Simulation summary

MACE-MPA-0 (machine-learned potential) predicts that wolframite-type zinc molybdate (-1.5% strain applied along the [001] axis) has a lowest optical phonon at the zone centre (negative if imaginary) of 77.83 cm⁻¹. GGA-PBEsol gives HfZrZn2Cu2Al2 (space group P-4m2) (remark: without LO-TO splitting) a highest zone-center phonon frequency of 277 cm-1. vdW-DF2 predicts that CaSn2N2 (space group R-3m) has a bulk modulus of 32 GPa. rVV10 gives AsCa2PS6 (space group R3, rhombohedral) (biaxial ε∥ = +0.5%, (0001) plane) a volume of 24.6 Å³/atom. GGA-PBEsol predicts that C11b PdTi2 (-1.5% strain applied along the [100] axis) has a density of states within about 0.2 eV of the Fermi level of 0.642 states/eV per atom, a mean Fermi velocity of 4.031 10⁵ m/s, an energy relative to the unstrained cell of 1.900 meV/atom and a uniaxial stress, positive in tension of -2.314 GPa. GGA-PBEsol predicts that diplatinum silicide (Pt2Si) (space group I4/mmm, tetragonal) (biaxial ε∥ = +1.2%, (100) plane) has a volume of 15.4 Å³/atom. Measurements on unstrained Pt2Si (I4/mmm) find a volume of 15.49 Å³/atom (diffraction). WC predicts that TiTa2W3N6 (space group P3m1) has a density of states within about 0.4 eV of the Fermi level of 0.373 states/eV per atom. HSE predicts that C4SiTaV2 (space group P3m1, trigonal) has a formation energy of 0.01 eV/atom.